First-principles data

[r2SCAN+D4] zirconium dichloride (ZrCl₂) in C2/m: average volume per atom = 24.3 Å3/atom; vs observed: ZrCl2 (R3m): volume 21.33 Å³/atom (diffraction)
[r2SCAN+U] Fe3(PO4)2 in Pbca: enthalpy of formation = -2.10 eV atom⁻¹
[DFT-HSE06] AsSbTe₃ in P3₁: computed Eg = 0.78 eV
[DFT-r2SCAN] As₂Mn₂Sr in I4/mmm: magnetic moment = 0.00 Bohr magnetons per atom
[DFT-r2SCAN] ThHg2 in P63/mmc: magnetic moment = 0.00 Bohr magnetons per atom
[HSE06+D3] CoMnSe₂ in R3m: average volume per atom = 23.0 Å3/atom
[DFT-r2SCAN] F₃OOs in Aem2: theoretical density = 6.75 g/cm3, energy above the lowest-energy combination of other phases = 20 meV atom⁻¹, atomization energy per atom = 4.45 eV atom⁻¹
[r2SCAN+rVV10] As₂Cs₂O₆Sn in P-3m1: enthalpy of formation = -1.74 eV atom⁻¹
[DFT-PBE] tin (Sn) in Cmcm: theoretical density = 4.97 g/cm3, atomization energy per atom = 3.10 eV atom⁻¹, density of states at the Fermi level = 0.03 per eV per atom; vs observed: Sn (A5, I41/amd): density 7.3 g/cm³ (298 K); Sn (I41/amd): cohesive energy 3.12 eV per atom (0 K)
[DFT-r2SCAN] Hf2ZrAlN in Cmcm: theoretical density = 9.62 g/cm3, energy above the lowest-energy combination of other phases = 1 meV atom⁻¹, atomization energy per atom = 6.42 eV atom⁻¹, density of states at the Fermi level = 0.47 per eV per atom
[DFT-r2SCAN] RbCuMnF6 in P-1: theoretical density = 3.86 g/cm3, energy above the lowest-energy combination of other phases = 12 meV atom⁻¹, atomization energy per atom = 4.06 eV atom⁻¹
[DFT-r2SCAN] CrK₂O₃ in Cmcm: degree of spin polarisation of a current flowing in the best direction = 0.0 %, maximum altermagnetic spin splitting = 0.00 eV, avg. altermagnetic splitting ΔE_avg = 0.000 eV
[r2SCAN+U] RbMnFeF6 in Imma: computed min. direct gap = 0.93 eV
[r2SCAN+U] titanium trichloride (TiCl₃) in C2/c: magnetic moment = 0.25 Bohr magnetons per atom
[r2SCAN+rVV10] Cu₂F₇Li₉O₂ in I4/mmm: computed min. direct gap = 0.41 eV
[r2SCAN+rVV10] beryllium hydroxide (Be(OH)₂) in P2₁2₁2₁: theoretical density = 2.00 g/cm3, energy above the lowest-energy combination of other phases = -8 meV atom⁻¹, atomization energy per atom = 4.71 eV atom⁻¹; vs observed: density 1.92 g/cm³ (298 K), cohesive energy 517.98 kcal/mol (single crystal, atomization enthalpy at 298.15 K)
[r2SCAN+rVV10] CsScTiO4 in P21/m: enthalpy of formation = -3.25 eV atom⁻¹
[r2SCANh] MoSb2O6 in Fmm2: enthalpy of formation = -1.69 eV atom⁻¹
[DFT-HSE06] beta-gallium(II) sulfide: computed Eg = 2.42 eV; vs observed: band gap 2.5 eV
[DFT-r2SCAN] MgOsGe2 in Cmcm: theoretical density = 9.37 g/cm3, energy above the lowest-energy combination of other phases = 19 meV atom⁻¹, atomization energy per atom = 4.54 eV atom⁻¹, density of states at the Fermi level = 0.14 per eV per atom
[DFT-PBE] As₃Bi₄K₃ in P-3: theoretical density = 4.46 g/cm3, energy above the lowest-energy combination of other phases = 98 meV atom⁻¹, atomization energy per atom = 2.38 eV atom⁻¹
[DFT-HSE06] AgITe₃ in Pmna: computed Eg = 1.55 eV
[PBEsol+U+V (U and V by linear response)] iron fluorosulfate (Fe(SO₄)F) in C2/c, element: Fe: PBEsol+U+V max. site moment = 3.96 μB
[DD-r2SCANH with spin-orbit coupling] AcAlF6 in R-3m: computed Eg = 13.16 eV
[PBEsol+DMFT at 600 K, paramagnetic] CdFeO₃ in P-1, double counting: following, kelvin: 600: DMFT band gap in the paramagnetic phase = 0.6 eV, largest dynamically screened local magnetic moment along a single axis in the paramagnetic phase (DMFT) = 3.9 μB, maximum instantaneous local moment along a single axis (DMFT) = 3.97 μB
[r2SCAN+rVV10] K2SiBr6 in Fm-3m: enthalpy of formation = -1.31 eV atom⁻¹
[DFT-r2SCAN] O₆Os₂Pb in Amm2: average volume per atom = 13.3 Å3/atom
[r2SCAN+U] K₂O₁₀SbV₃ in Pna2₁: average volume per atom = 15.2 Å3/atom
[PET-OMat, harmonic, on a structure that the potential relaxed and DFT didn't] lanthanum cobaltite (LaCoO₃) in P-1: lowest Γ-point optical phonon frequency from a machine-learned potential (negative if imaginary) = 80 cm⁻¹, ML-potential frequency of the top Gamma-point phonon excluding the LO shift = 507 cm⁻¹, lowest phonon frequency at cell-doubling wavevectors from a machine-learning potential (negative if imaginary) = 70 cm⁻¹, frequency of the most unstable phonon mode with a machine-learned interatomic potential (negative, or 0 if all modes are stable) = 0 cm⁻¹, highest phonon frequency from a machine-learned interatomic potential = 507 cm⁻¹, mean phonon frequency ⟨ω⟩ (MLIP) = 271 cm⁻¹; vs observed: LaCoO3 (R-3c): highest zone-centre phonon 677 cm⁻¹ (Raman)
[GW (G₀W₀@r2SCAN)] LaOSbSe₂ in Pmn2₁: computed Eg = 0.46 eV; vs observed: LaOSbSe2 (P4/nmm): band gap 1.0 eV (powder, diffuse reflectance)
[DFT-r2SCAN] Co₂FeIr₅ in I4/mmm: average volume per atom = 13.3 Å3/atom
[r2SCAN+rVV10] F₄H₂Mg in Fdd2: theoretical density = 2.79 g/cm3, energy above the lowest-energy combination of other phases = 18 meV atom⁻¹, atomization energy per atom = 4.03 eV atom⁻¹